Simulation summary

Fr2HfCl6 in P-3m1 | SG4 | atomic volume: 33 Å3/atom
In2Ga2S5Se in C2 | vdW-DF-cx | atomic volume: 21 Å3/atom
Pb2ScBiO6 in R-3, +1.5% uniaxial strain along [0001] | PBEsol | atomic volume: 14 Å3/atom
C3Cl3N3 in C2/c, at 4 GPa | HSE06+D3 | atomic volume: 15 Å3/atom; vs measured: C3Cl3N3 (Pmmn) at ambient pressure: volume 21.63 Å³/atom (diffraction)
IrCo in Pm-3m | HSE06 (remark: not the ground state) | atomic volume: 13 Å3/atom
HBr phase III, -1.2% biaxial strain in the (001) plane | MACE-MPA-0+D3(BJ) (machine-learned potential) (remark: doubtful: it relaxed to a cell whose proportions differ from the given one's by over 8%) | atomic volume: 24 Å3/atom; vs measured: unstrained HBr (Cmc21): volume 23.36 Å³/atom (diffraction)
Co4NiAl5 in P4/mmm | r2SCAN | atomic volume: 11 Å3/atom
Ba2ZnPBi in Cmc21 | PBEsol | atomic volume: 32 Å3/atom
La5OsSe4 in I4/m | r2SCAN | atomic volume: 29 Å3/atom
LiYbO2 in I41/amd | PBEsol | atomic volume: 12 Å3/atom
Zr2Fe2In in P4/mbm | MACE-MPA-0 (machine-learned potential) | atomic volume: 17 Å3/atom
BaLi4As2 in R-3m | PBEsol | atomic volume: 20 Å3/atom
GeBi2Te4 in R-3m, -1% biaxial strain in the (10-10) plane | GFN1-xTB (tight binding) | atomic volume: 28 Å3/atom; vs measured: unstrained GeBi2Te4 (R-3m): volume 29.61 Å³/atom (diffraction)
α-WB in I41/amd, +4.5% uniaxial strain along [100] | r2SCAN | atomic volume: 11 Å3/atom; vs measured: unstrained WB (I41/amd): volume 10.27 Å³/atom (diffraction)
Cd2Pb4Se3S3 in P1 | r2SCAN | atomic volume: 26 Å3/atom
A15 Zr3Au in Pm-3n, +1.5% biaxial strain in the (111) plane | r2SCAN | atomic volume: 21 Å3/atom; vs measured: unstrained Zr3Au (Pm-3n): volume 20.64 Å³/atom (diffraction)
FeCo3 in P63/mmc | r2SCAN | atomic volume: 11 Å3/atom
MgCu2SiS4 in I-42m | PBEsol | atomic volume: 18 Å3/atom; vs measured: MgCu2SiS4 (Pmn21): volume 18.83 Å³/atom (293 K, diffraction)
SO4 in C2/c | r2SCAN+D3(BJ) | atomic volume: 15 Å3/atom; vs measured: SO4 (F-43m): volume 17.67 Å³/atom (diffraction)
CaCd in Fd-3m | LDA | atomic volume: 23 Å3/atom
Pt3AuPd2Cu6 in I4mm | PBEsol | atomic volume: 13 Å3/atom
As2S3 in P21/m | rev-vdW-DF2 | atomic volume: 22 Å3/atom; vs measured: As2S3 (P21/c): volume 23.14 Å³/atom (diffraction)
Hf2SnO in Fdd2, at 8 GPa | PBEsol | atomic volume: 17 Å3/atom
Sn2Cd2S3Se in Pmm2 | r2SCAN | atomic volume: 30 Å3/atom